Simulation summary

trigonal ZrAsBr in P3m1
functional: PBE+D3(BJ)
ΔH_f: -1.00 eV atom⁻¹

tetragonal silicon(IV) sulfide in I4̄2d
functional: LDA
remark: doubtful: it includes the strain energy of another functional's geometry
ΔH_f: -0.74 eV atom⁻¹
experiment: SiS2 (Ibam): formation enthalpy -0.88 eV/atom (298 K, thermochemical tables)

monoclinic Ga₄AlAs₂PSb₂ in Cm
functional: r²SCAN
remark: doubtful: it includes the strain energy of another functional's geometry
ΔH_f: -0.37 eV atom⁻¹

As2CrO6 in P-31m
functional: GGA-PBEsol
remark: doubtful
ΔH_f: -1.34 eV atom⁻¹

demicheleite-(Br) (bismuth sulfide bromide)
functional: PET-MAD-S 1.6+D3(BJ) (machine-learned potential)
ΔH_f: -0.80 eV atom⁻¹
experiment: formation enthalpy -168 kJ/mol (give or take 0.02, at 298 K, from decomposition pressures)

tetragonal ordered Si₂.₅Ge₀.₅N₄ in I4̄
functional: GGA-PBE
remark: doubtful: it includes the strain energy of another functional's geometry
ΔH_f: -0.74 eV atom⁻¹

CrBr₂Cl, two-dimensional (2D) nanosheet
functional: PW91
ΔH_f: -1.09 eV atom⁻¹

monoclinic In₂Ga₃AlSb₃As₃ in Cm
functional: PBE+D3(BJ)
ΔH_f: -0.14 eV atom⁻¹

tetragonal silver metaantimonate in P4/mbm
functional: MACE-MPA-0 (machine-learned potential)
ΔH_f: -1.03 eV atom⁻¹

cubic Ti₃W in Fm3̄m
functional: GGA-PBEsol
ΔH_f: 0.05 eV atom⁻¹

orthorhombic Co₃Pd in Pmmm
functional: GGA-PBE
remark: doubtful: it includes the strain energy of another functional's geometry
ΔH_f: 0.07 eV atom⁻¹

orthorhombic Au₃Bi in Pmmn
functional: GGA-PBE
remark: doubtful: it includes the strain energy of another functional's geometry
ΔH_f: 0.02 eV atom⁻¹

monoclinic Ba₂SrPbF₄Cl₂I₂ in Pm
functional: WC
remark: doubtful: it includes the strain energy of another functional's geometry
ΔH_f: -2.76 eV atom⁻¹

tetragonal NiAgCu₂ in I4̄m2
functional: GGA-PBEsol
ΔH_f: 0.14 eV atom⁻¹

Ca2Au2Pb in P4/mbm
functional: LDA
remark: doubtful: it includes the strain energy of another functional's geometry
ΔH_f: -0.74 eV atom⁻¹

tetragonal PbSnO₂ in P4mm
functional: LDA
remark: doubtful: it includes the strain energy of another functional's geometry
ΔH_f: -1.43 eV atom⁻¹